Calculated properties

Ga$_{6}$P$_{5}$As in No. 156; DFT-PBE; theoretical largest energy gap near the Fermi level: 1.304 eV; theoretical electronic gap between occupied and empty levels: 1.304 eV
BiSbTe$_{3}$, neutral Te-on-Sb antisite defect (TeSb) in a sheet, calculated in a cell of 20 atoms; HSEsol (remark: doubtful: a missing or small moment may come from starting with too little spin, or none); theoretical largest energy gap near the Fermi level: 0.233 eV; theoretical electronic gap between occupied and empty levels: 0.000 eV; total magnetization of the cell: 0.000 μB; maximum site-projected spin moment: 0.000 μB
YGa$_{2}$Al$_{3}$N$_{6}$ (yttrium gallium aluminum nitride) in No. 8, neutral Ga-on-Al antisite defect (GaAl) (site 1 of 3), calculated in a cell of 36 atoms; DFT-PBEsol; theoretical largest energy gap near the Fermi level: 2.214 eV; theoretical electronic gap between occupied and empty levels: 2.214 eV
cubic ZnIn2S4 in Fd-3m; HSE06@PBE; theoretical largest energy gap near the Fermi level: 2.051 eV; theoretical electronic gap between occupied and empty levels: 2.051 eV [experiment: band gap 2.0 eV (powder, UV-vis absorption edge)]
ordered Ge$_{1.5}$Si$_{1.5}$N$_{4}$ in No. 174, neutral Si-on-Ge antisite defect (SiGe), calculated in a cell of 28 atoms; DFT-PBE; theoretical largest energy gap near the Fermi level: 3.341 eV; theoretical electronic gap between occupied and empty levels: 3.341 eV
MgZnO2 in R-3m, neutral Mg vacancy, 28-atom cell; DFT-PBEsol; theoretical largest energy gap near the Fermi level: 2.672 eV; theoretical electronic gap between occupied and empty levels: 0.000 eV [experiment: MgZnO2 (alloy, P63mc): band gap 4.5 eV (film)]
monoclinic PbGe3SeSTe2 in Pm, selenium-site bromine, sublattice concentration 1/4; MS2; theoretical largest energy gap near the Fermi level: 0.488 eV; theoretical electronic gap between occupied and empty levels: 0.000 eV
ordered WS$_{0.5}$Se$_{1.5}$ in No. 156; HSE06@PBE; theoretical largest energy gap near the Fermi level: 1.276 eV; theoretical electronic gap between occupied and empty levels: 1.276 eV
sillimanite (Al$_{2}$SiO$_{5}$) in No. 62; HSE06+D3(BJ); theoretical largest energy gap near the Fermi level: 7.102 eV; theoretical electronic gap between occupied and empty levels: 7.102 eV [experiment: band gap 9.1 eV (single crystal, XPS valence edge plus core-level electron energy loss onset)]
Ge$_{4}$S$_{2}$TeSe in No. 6; DFT (LDA); theoretical largest energy gap near the Fermi level: 0.662 eV; theoretical electronic gap between occupied and empty levels: 0.662 eV
ordered Sn$_{0.25}$Si$_{0.75}$ in No. 164; HSEsol; theoretical largest energy gap near the Fermi level: 0.412 eV; theoretical electronic gap between occupied and empty levels: 0.412 eV
Y$_{2}$ScAlN$_{4}$ (yttrium scandium aluminum nitride) in No. 10, neutral Y vacancy (VY) (site 1 of 2), calculated in a cell of 32 atoms; TPSS (remark: doubtful: the moment doesn't fit the electron count, so bands are partly filled on this k-mesh); theoretical largest energy gap near the Fermi level: 0.565 eV; theoretical electronic gap between occupied and empty levels: 0.000 eV